Simulation summary

InGaSeS₂(010) slab in Cmc2₁ by r2SCAN+rVV10 => semilocal ionisation energy 6.41 eV, semilocal electron affinity 4.73 eV
KPtSb in P6₃/mmc by PBE => volume 31.4 Å³ per atom
α-ZrNBr(001) slab by HSE06, with the vacuum from r2SCAN+rVV10 => ionisation energy by HSE06 at the most stable face 7.04 eV, electron affinity by HSE06 4.13 eV
Na-doped SnSe (10^18.92 cm⁻³) grown at 350 °C with an anion share of 1 by HSE (33% exact exchange) defect energies in mass action (remark: in holes, at the solubility limit) => log10 of the doping limit per cm³ 19.03
YBiO₄(111̄) slab in P2/c by HSE06, with the vacuum from r2SCAN+rVV10 => ionisation energy by HSE06 8.09 eV, electron affinity by HSE06 5.89 eV
rhombohedral BaTiO₃ in R3m by HSE06 => calculated band gap 3.96 eV [experiment: BaTiO3 (P4mm): band gap 3.2 eV]
EuSi2F in R-3m by r2SCAN => volume 19.6 Å³ per atom
Y2NBr2 in R-3m by rev-vdW-DF2 => net moment 0.00 μB per atom
oxygen-bridged dimer H₃CO–Si(O)–O–Si–Br on a surface strained by +1% by PBE => strain and crowding energy 0.52 eV per dimer
LiMg3 in Fm-3m, ion: H, by: interstitial, directions: 3 by r2SCAN (on a learned potential's structures, which DFT didn't relax again where its forces were small, with any size correction from that potential's own relaxations) => migration barrier for interstitial H in all three directions 0.08 eV
YThAu2 in Amm2 by r2SCAN => net moment 0.00 μB per atom
14 µm of 3C-BP, doped to 2e15 cm⁻³ by PBE bands corrected to HSE06 with PBE electron-phonon scattering, in energy-diffusion and device equations => breakdown voltage 650 V, peak field at breakdown 0.734 MV/cm
Cs20K6Si6O25 in R3 by r2SCAN => density 4.07 g/cm³, energy above competing phases 38 meV/atom, cohesive energy 4.13 eV/atom
LiBaRh₄ in P6̄m2 by r2SCAN => net moment 0.00 μB per atom
BaSi₂O₅ in Pmn2₁ by HSE06 => calculated band gap 6.70 eV
Si: the Si(001) surface with 1 Ge, 4 O and 1 H added, and 1 Si removed, structure bca1a9 by PBEsol => energy from the start -5.03 eV